DFT results

Task: estimate the r2SCAN result for Lu2TaNbO8 (P2).
Answer: calculated smallest direct gap 4.136 eV

Task: estimate the TASK result for C₁₄H₁₂O₈S₄ (P1̄).
Answer: calculated smallest direct gap 1.099 eV

Q: What does PBEsol+D3(BJ) give for ZnAu₂SiSe₄ (Pmn2₁) (uniaxial strain ∥ [001]: -3%)?
A: The calculated smallest direct gap is 0.887 eV.

Task: estimate the PBEsol result for a two-dimensional crystal of InSbSnTe₄.
Answer: calculated smallest direct gap 0.669 eV

Task: estimate the GW (G0W0@HSE06) result for MgZnS2 (P3m1).
Answer: calculated smallest direct gap 4.495 eV

Task: estimate the r2SCAN result for Pb2Cd3S3Se2 (R3m).
Answer: calculated smallest direct gap 1.299 eV

Task: estimate the HISS result for C₅FeO₅ (C2/c).
Answer: calculated smallest direct gap 5.396 eV

Task: estimate the HSE06+D3 result for C₈H₂₀Cu₂I₂N₄S₄ (P1̄).
Answer: calculated smallest direct gap 3.329 eV

Q: What does HSE06+D3 give for Hf2Te3SeCl4 (Cm) (on the lattice of Hf2Te3SCl4)?
A: The calculated smallest direct gap is 1.291 eV.

Task: estimate the r2SCAN result for wurtzite-derived Zn₂PN₃ ((001) biaxial strain, ε∥ = +2%, ε⊥ = 0).
Answer: calculated smallest direct gap 3.693 eV

Task: estimate the HSE06 result for In₂Si₂S₅O (Cm) (constrained to the Al₂Si₂S₅O lattice).
Answer: calculated smallest direct gap 2.293 eV

Measurements on AlN (F-43m) find a smallest direct gap of 5.93 eV (film, spectroscopic ellipsometry).
Task: estimate the HSE06 result for AlN (F-43m) (+4.5% shear strain between [110] and [001]).
Answer: calculated smallest direct gap 5.359 eV, harmonic average of the effective mass of holes over crystal directions 0.680 m0, energy difference ΔE with respect to the unstrained lattice 12.87 meV per atom and σ_shear 8.816 GPa

Q: What does r²SCAN+D3(BJ) give for Ga₂InAg₃Se₆ (I4̄)?
A: The calculated smallest direct gap is 0.691 eV.

In experiments on unstrained Zr0.5Ti0.5O2 (alloy, Pbcn), the band gap is 3.65 eV (diffuse reflectance at room temperature).
Q: What does GW (G0W0@r²SCAN) give for ordered Zr₀.₅Ti₀.₅O₂ (P4̄2₁m) (uniaxial strain ∥ [001]: +1%)?
A: The calculated smallest direct gap is 3.963 eV.

Q: What does PBEsol give for ordered SnS₀.₂Te₀.₈ (Imm2) ((100) biaxial strain, ε∥ = +3%, ε⊥ = 0)?
A: The calculated smallest direct gap is 0.363 eV.

Q: What does LDA give for ordered CsMg₀.₅Zn₀.₅AgS₂ (C222)?
A: The calculated smallest direct gap is 2.005 eV.

Q: What does GLLB-SC give for Ga₄SiC₄ (P6₃mc) ((0001)-plane biaxial strain: +0.75%)?
A: The calculated smallest direct gap is 2.243 eV.

Task: estimate the evGW0@r²SCAN result for ZnSnSe₂ (P6₃mc).
Answer: calculated smallest direct gap 1.342 eV

Task: estimate the r2SCAN result for Mg2SiS4 (P-3m1).
Answer: calculated smallest direct gap 2.821 eV

Task: estimate the HSE06 result for Sb4N6Se (Pnnm).
Answer: calculated smallest direct gap 1.179 eV and harmonic average of the effective mass of holes over crystal directions 1.759 m0

Q: What does HLE17 give for C₂₈H₂₂O₂S₄ (P2₁/c) (at 1 GPa)?
A: The calculated smallest direct gap is 1.396 eV.

Task: estimate the LDA result for ZrNa₂SeO₆ (R3̄) ((0001)-plane biaxial strain: -2%).
Answer: calculated smallest direct gap 2.244 eV

Q: What does M05 give for MgCd₅STe₅ (Pmm2)?
A: The calculated smallest direct gap is 2.646 eV and the median photon energy of the optical transitions is 6.355 eV.

Experimentally, LaLuO3 (Pnma) has an optical gap of 5.6 eV (at an unstated temperature, on a single crystal).
Task: estimate the LAK result for orthorhombic lanthanum lutetium oxide ((100)-plane biaxial strain: -2.4%).
Answer: calculated smallest direct gap 4.942 eV